We ran r²SCAN+rVV10 on FeGa2Se4 in P-3m1, no. 164 (remark: the magnetic order is undecided) and found that its largest atomic moment is 3.40 μB and its magnetisation is 0.00 T. When Ag4Ga in I4/m, no. 87 is calculated with r²SCAN with the coupling to phonons, the Sommerfeld coefficient γ in r2SCAN, with any correction for spin-orbit coupling is 4.53 mJ/(mol K²). When TiRuSi(231) in Ima2, no. 46 is calculated with r2SCAN meta-GGA, the surface energy is 2.22 J/m². We ran r2SCAN meta-GGA on Lu2MnSe4 spinel and found that its energy of formation is -1.76 eV per atom. When Bi14MoO24 in P1 is calculated with HSE06 hybrid DFT, the calculated least direct gap is 4.07 eV, the density is 8.30 g/cm³ and the energy above competing phases is -4 meV/atom. We ran strained cells' stresses (r²SCAN) on Cu2ZnGeTe2S2 in C2, no. 5 and found that its longitudinal modulus, as AMSET was given it is 107 GPa. When LiAu3Cd in C2/c, no. 15 is calculated with r2SCAN meta-GGA, the product of λ and the phonons' mean square energy in r2SCAN is 65 meV² and the logarithmic mean energy of the phonons that couple in r2SCAN is 8.8 meV. We ran r2SCAN meta-GGA on Al2GeTe in I-42d and found that its net moment is 0.00 μB per atom. We ran r²SCAN+rVV10 on SrPdSnSb(131) in Cmcm, no. 63 and found that its work function is 3.93 eV. We ran r2SCAN meta-GGA on Li2SnTeO6 in Pnn2, no. 34 and found that its energy of formation is -1.75 eV per atom. When ZnNiO2 in R-3m is calculated with r²SCAN+U (remark: without scattering by spins), the lattice thermal conductivity along a at 300 K by the Boltzmann equation in r2SCAN+U is 12.09 W/(m K), the lattice thermal conductivity along b at 300 K by the Boltzmann equation in r2SCAN+U is 12.09 W/(m K), the lattice thermal conductivity along c at 300 K by the Boltzmann equation in r2SCAN+U is 12.15 W/(m K), the lattice thermal conductivity in its best direction at 300 K by the Boltzmann equation in r2SCAN+U is 12.15 W/(m K) and the mean lattice thermal conductivity with one isotope of each element at 300 K by the Boltzmann equation in r2SCAN+U is 12.37 W/(m K). We ran HSE06 hybrid DFT on quartz-type aluminium arsenate and found that its calculated band gap is 6.32 eV. We ran r2SCAN meta-GGA on Hf4PdC3(01-18) in R-3m, no. 166 and found that its work function is 3.74 eV. We ran HSE06 hybrid DFT on NaBiSe2 in R-3m, no. 166 and found that its calculated least direct gap is 1.83 eV and its calculated band gap with spin-orbit coupling is 1.08 eV. When PuHg8 in I4/mmm, no. 139 is calculated with Meep, on r²SCAN, the contrast of the mask's dense lines is 95.9 % and the mask's difference in best focus between two pitches is 17.7 nm. When La3Cu2Sn2 in Immm, no. 71 is calculated with r²SCAN+rVV10, the volume is 27.2 Å³ per atom. We ran r²SCAN+rVV10 on CuGeAsTe in Pca2_1, no. 29 and found that its mean linear thermal expansion at 300 K in the full quasi-harmonic approximation by r2SCAN is 9.6 10⁻⁶/K, its share of the positive part of the expansion at 300 K that modes with a negative Grüneisen parameter cancel, by r2SCAN is 5 %, its lowest thermal expansion in any direction at 300 K by r2SCAN is 5.6 10⁻⁶/K, its highest thermal expansion in any direction at 300 K by r2SCAN is 11.5 10⁻⁶/K and its thermal expansion along the least expanding axis at 300 K by r2SCAN with dispersion forces is 5.6 10⁻⁶/K. When orthorhombic manganese(II) orthovanadate is calculated with r²SCAN+U with the gap of HSE06, with independent particles, the film's extinction coefficient k at 248 nm is 0.93 and the film's refractive index n at 248 nm is 2.60. When Ti2SnO6 in P-31m (temperature: 300, grain: 20) is calculated with DFT (PBEsol), the lattice thermal conductivity in its best direction at 300 K by the Boltzmann equation in PBEsol is 7.28 W/(m K), the mean lattice thermal conductivity with one isotope of each element at 300 K by the Boltzmann equation in PBEsol is 7.18 W/(m K), the share of the heat-carrying phonons' scattering that is by four-phonon collisions at 300 K by the Boltzmann equation in PBEsol is 13.4 %, the free path beyond which half of the heat is carried at 300 K by the Boltzmann equation in PBEsol is 47.6 nm, the lattice thermal conductivity along a at 300 K by the Boltzmann equation in PBEsol is 7.28 W/(m K) and the lattice thermal conductivity along b at 300 K by the Boltzmann equation in PBEsol is 7.28 W/(m K). When Mg2ZnTe3 in Cc, no. 9 is calculated with Boltzmann equation in r²SCAN, the ratio of the best direction's lattice thermal conductivity to the worst's at 300 K by the Boltzmann equation in r2SCAN is 1.12, the lattice thermal conductivity in its worst direction at 300 K by the Boltzmann equation in r2SCAN is 10.14 W/(m K), the mean width of the phonons, as a share of their frequency, at 300 K by the Boltzmann equation in r2SCAN is 0.92 %, the mean lattice thermal conductivity at 300 K by the Boltzmann equation in r2SCAN is 10.67 W/(m K) and the mean lattice thermal conductivity in r2SCAN at 300 K in grains of 50 nm is 3.1 W/(m K). We ran r2SCAN meta-GGA on FeB-type titanium monosilicide and found that its density is 4.28 g/cm³, its energy above competing phases is -45 meV/atom, its cohesive energy is 5.46 eV/atom and its states at Fermi level is 0.24 per eV per atom. As measured, TiSi (Pnma) has a density of 4.21 g/cm³ (X-ray). When TaNbCu2Al2(102) in Amm2, no. 38 is calculated with r2SCAN meta-GGA, the surface energy is 2.42 J/m². When TiSn2 in Fddd is calculated with r2SCAN meta-GGA, the shear modulus is 52 GPa and the Young's modulus is 132 GPa. We ran HSE06 hybrid DFT on BaSn2P2 in R-3m and found that its calculated least direct gap is 0.18 eV. We ran r2SCAN meta-GGA on Ca2Si5N8 in Cc, no. 9 and found that its electronic permittivity is 4.06, its lowest optical vibration is 100 cm⁻¹, its highest vibration at Γ, with the longitudinal shift is 1135 cm⁻¹ and its polar coupling factor 1/ε∞ − 1/ε0 is 0.1541. We ran first-order quasi-harmonic phonons in HSE06 (with r²SCAN's k-mesh correction) on magnesium germanium diphosphide in I-42d, no. 122 and found that its volume at 300 K with vibrations by HSE06 is 22.18 Å³ per atom, its share of the positive part of the expansion at 300 K that modes with a negative Grüneisen parameter cancel, by HSE06 is 27 %, its thermal expansion along a at 300 K by HSE06 is 6.6 10⁻⁶/K, its thermal expansion along b at 300 K by HSE06 is 6.6 10⁻⁶/K, its thermal expansion along c at 300 K by HSE06 is -0.5 10⁻⁶/K and its lowest thermal expansion in any direction at 300 K by HSE06 is -0.5 10⁻⁶/K. When Y2ZrN3 in P-3m1 is calculated with isotropic Eliashberg theory in r²SCAN, the superconducting temperature by isotropic Eliashberg theory is 0.9 K. When Rb5GdMo4O16 in P2/m, no. 10 is calculated with Boltzmann equation in r²SCAN+U, the share of the lattice thermal conductivity that is tunnelling between modes at 300 K by the Boltzmann equation in r2SCAN+U is 49.23 % and the mean width of the phonons, as a share of their frequency, at 300 K by the Boltzmann equation in r2SCAN+U is 7.95 %. We ran HSE06 fit to orders on ferrous titanate in P-1, no. 2 (transition: Néel) and found that its mean-field Néel temperature by the fit to orders in HSE06 is 82 K, its Curie-Weiss temperature by the fit to orders in HSE06 is 49 K, its magnon bandwidth by the fit to orders in HSE06 is 19 meV and its magnon speed by the fit to orders in HSE06 is 1.6 km/s. Measurements on FeTiO3 (ilmenite, R-3) find a Curie-Weiss temperature of 17 K. When LiNdO2 in P21/c is calculated with a model fitted to full electron-phonon transport (PBEsol, on bands fitted to HSE06's), the best power factor with electrons, as a mean over directions, by a model fitted to full matrix elements is 4.5 μW/(cm K²). We ran an optimally tuned hybrid with spin-orbit coupling on KCuZrSe3 in Cmcm and found that its calculated band gap is 1.25 eV. As measured, KCuZrSe3 (Cmcm) has a band gap of 0.9 eV (powder, diffuse reflectance). We ran the bands' velocities (r²SCAN, with PBEsol's spin-orbit correction) on HfTaN in P3m1, no. 156 (spin-orbit: if heavy) and found that its plasma energy in r2SCAN is 3.35 eV.